DFT results

Task: estimate the r²SCAN+D3(BJ)-ATM result for 2H-YCuO2 in P63/mmc (+1.6% uniaxial strain along [0001]).
Answer: cell volume per atom 15.3 Å³/atom

Experimentally, AgAlS2 (P3m1) has a volume of 18.14 Å³/atom (diffraction).
Q: What does DFT-HSE06 give for AgAlS2 in R-3m?
A: The cell volume per atom is 19.8 Å³/atom.

Q: What does SevenNet-0 (machine-learned potential) give for magnesium peroxide in Pa-3?
A: The cell volume per atom is 9.8 Å³/atom.

Task: estimate the SG4 result for CdSb2 in I4122 (under biaxial strain of -1.5% in the (110) plane).
Answer: cell volume per atom 29.7 Å³/atom

Q: What does PET-OMat-S (machine-learned potential) give for RuRhZnSn in F-43m?
A: The cell volume per atom is 15.3 Å³/atom.

Q: What does sX-LDA give for SnGeS4 in I-4 (under biaxial strain of +1.5% in the (100) plane)?
A: The cell volume per atom is 24.9 Å³/atom.

Q: What does r²SCAN+rVV10+SOC give for BaRhIrSi2 in I-4m2?
A: The cell volume per atom is 20.2 Å³/atom.

Experimentally, KNbO3 (P4mm) has a volume of 12.98 Å³/atom (diffraction).
Q: What does ωB97X give for rhombohedral KNbO3 in R3m?
A: The cell volume per atom is 13.2 Å³/atom.

Task: estimate the optB86b-vdW result for ScAgS2 in R-3m.
Answer: cell volume per atom 22.7 Å³/atom

Q: What does DFT-PBEsol give for AgCu6In in P-6m2?
A: The cell volume per atom is 13.2 Å³/atom.

Task: estimate the Stillinger-Weber (force field) result for Cd3Zn2Te5 in R3m (-1.5% [11-20] uniaxial strain).
Answer: cell volume per atom 31.4 Å³/atom

Q: What does MACE-MPA-0 (machine-learned potential) give for bismuth oxytelluride in I4/mmm (under biaxial strain of +1.6% in the (110) plane)?
A: The cell volume per atom is 21.0 Å³/atom.

Q: What does GAM give for In3AlAs2Sb2 in P3m1 (-1% [0001] uniaxial strain)?
A: The cell volume per atom is 32.6 Å³/atom.

Q: What does HSEsol give for Sr2CuPdCl8 in Fmmm (remark: not the ground state)?
A: The cell volume per atom is 24.4 Å³/atom.

Q: What does DFT-PBEsol give for W4AlGe in I422?
A: The cell volume per atom is 15.1 Å³/atom.

Q: What does PBE0 give for Zn2GeSiSb2As2 in C2?
A: The cell volume per atom is 25.0 Å³/atom.

Q: What does DFT-r2SCAN give for MgGeSe2 in R-3m?
A: The cell volume per atom is 21.7 Å³/atom.

Q: What does r²SCAN+rVV10+SOC give for Zr2TaIr in P42/mmc?
A: The cell volume per atom is 18.5 Å³/atom.

Task: estimate the DFT-HSE06 result for Sn6SiC in P3m1.
Answer: cell volume per atom 28.1 Å³/atom

Task: estimate the r²SCAN+SOC result for ZrTi2GeO8 in Pmmm.
Answer: cell volume per atom 10.8 Å³/atom

Q: What does DFT-HSE06 give for MgCd4S5 in R3m (-3.6% biaxial strain in the (11-20) plane)?
A: The cell volume per atom is 24.0 Å³/atom.

Task: estimate the DFT (LDA) result for In2AsN in P4/mmm.
Answer: cell volume per atom 17.5 Å³/atom

Task: estimate the LDA+SOC result for Sr4SeTe3 in Cmmm.
Answer: cell volume per atom 33.2 Å³/atom

Task: estimate the PBE0+SOC result for lithium indium telluride in P-3m1 (P = 2 GPa).
Answer: cell volume per atom 25.6 Å³/atom